Compound	Symmetry	System	Method	Remark	Result	experimental value
PtTi2S4Se2	Cm, #8	-	PBEsol+DMFT	-	highest long-lived on-site d-electron moment in the paramagnetic (PM) phase 0.035 μB; max. instantaneous d moment 1.465 μB	-
MgCN2	P6_3/mmc, #194	-	HSE06	-	theoretical direct band gap 5.365 eV	-
Co-Ag-Ni compound CoAgNi5	R3m, #160	using the CoAgCu5 cell parameters	PBEsol	-	near-Fermi-level density of states (DOS, window half-width ≈ 0.2 eV) 1.436 states/eV per atom; spin polarization near the Fermi level -74.71 %; largest single-site spin moment (m_max) 1.805 μB	-
ScIn3C3	P63/mmc	-	SG4	-	formation energy from the elements 0.6 eV atom⁻¹	-
lithium silver tungsten oxide (LiAgWO4)	I-4, #82	-	PBEsol	-	V/N 16 Å³ per atom	-
magnesium tantalum oxide (MgTa2O6)	P4_2/mnm, #136	-4.5% equibiaxial strain in (001)	PBEsol	doubtful	me* 1.11 mₑ	-
Zr8C4O	P-4m2	-	SevenNet-0 (machine-learned potential)	without LO-TO splitting	ω_max(Γ) 575 cm-1	-
kesterite ZnAg2SiS4	-	-3% equibiaxial strain in (001)	HSE06	-	lattice constant a 5.542 angstrom; c-axis length 10.73 angstrom; theoretical density 4.408 g cm⁻³; average nearest-neighbour interatomic distance 2.256 angstrom; minimum first-shell distance around Zn 2.344 angstrom; maximum first-shell bond length around zinc 2.344 angstrom	unstrained ZnAg2SiS4 (monoclinic, Pc): density 4.366 g/cm³ (calculated from X-ray cell)
Ti-W-Mo-Co compound TiWMoCo	Imm2, #44	ε_[010] = +1%, uniaxial	PET-OMat-S (machine-learned potential)	-	E(ε) − E(0) 0.764 meV atom⁻¹; tension-positive uniaxial stress 1.696 GPa	-
lead zirconium oxide (PbZrO3)	P2_1/m, #11	ε_[010] = +1.2%, uniaxial	PBEsol	-	E(ε) − E(0) 0.766 meV atom⁻¹; tension-positive uniaxial stress 1.677 GPa	-
Zn4Ca2SrBaGe4	C2/m, #12	-	r2SCAN	-	near-Fermi-level density of states (DOS, window half-width ≈ 0.4 eV) 0.194 states/eV per atom	-
Co-Pt-Ni compound Co2PtNi	P4/mmm, #123	-	EAM (force field)	-	shear modulus (VRH average) 58.15 GPa; Young's modulus (Voigt–Reuss–Hill average) 158.9 GPa; elastic constant C11 235.1 GPa; elastic constant C12 176.3 GPa; elastic constant C13 178.6 GPa; elastic constant C33 241.3 GPa	-
hollandite TiO2	-	-	r2SCAN	doubtful	directionally averaged hole effective mass (harmonic mean) 2.022 mₑ	TiO2 (anatase, I41/amd): hole mass 0.8 m_e
cubic GaLaO3	-	-	PBEsol	-	threshold energy for strong absorption (10 per micrometer) 4.195 eV; R(589 nm) 16.69 %; real part of the complex refractive index at 589 nm 2.381; k at 589 nm 0.000; real part of the complex refractive index at 193 nm 2.950; k at 193 nm 1.056	-
titanium cobalt germanide (TiCo6Ge5)	Cmmm, #65	-	PBEsol	-	formation energy from the elements -0.2 eV atom⁻¹	-
TiMoN	I41md	-	r2SCAN	-	lattice constant a 4.233 angstrom; c-axis length 8.042 angstrom; theoretical density 7.273 g cm⁻³; average nearest-neighbour interatomic distance 2.068 angstrom; minimum first-shell distance around Ti 2.059 angstrom; maximum first-shell bond length around titanium 2.117 angstrom	-
CdMg2S2Se	R3m	-	r2SCAN	-	me* 0.21 mₑ	-
AuK2Rb2Br2Cl	P2/m, #10	-	rSCAN	-	theoretical VBM–CBM gap 3.4 eV	-
Cu6V2S4TeSe3	Cm	+1% biaxial strain in the (001) plane, other dimensions held	r2SCAN	-	directionally averaged hole effective mass (harmonic mean) 0.586 mₑ; E(ε) − E(0) 0.994 meV atom⁻¹; mean in-plane normal stress in the tension-positive convention 0.960 GPa	-
Ni2SiO4	Fd-3m, #227	-	MVS	-	largest single-site spin moment (m_max) 1.672 μB	Ni2SiO4 (Pnma): ordered moment 2.08 μB (for Ni, the larger of two sites' moments, at 2 K, by neutron diffraction, on a powder)
GeS2	I-42d, #122	ε_[001] = +3%, uniaxial	PBEsol	-	E(ε) − E(0) 0.934 meV atom⁻¹; tension-positive uniaxial stress 0.433 GPa	-
iron copper germanide (Fe2Cu3Ge)	P6_3/mmc, #194	-	PBEsol	-	V/N 12 Å³ per atom	-
A15 Mo3Pt	Pm-3n	+2% biaxial strain in the (001) plane, other dimensions held	PBEsol	-	theoretical VBM–CBM gap 0.0 eV	unstrained Mo3Pt (A15, Pm-3n): band gap 0 eV (a metal, no gap)
Ir-Cu-Al compound Ir3CuAl6	P3m1, #156	+2% equibiaxial strain in (0001)	r2SCAN	-	near-Fermi-level density of states (DOS, window half-width ≈ 0.2 eV) 0.414 states/eV per atom; mean in-plane normal stress in the tension-positive convention 5.752 GPa	-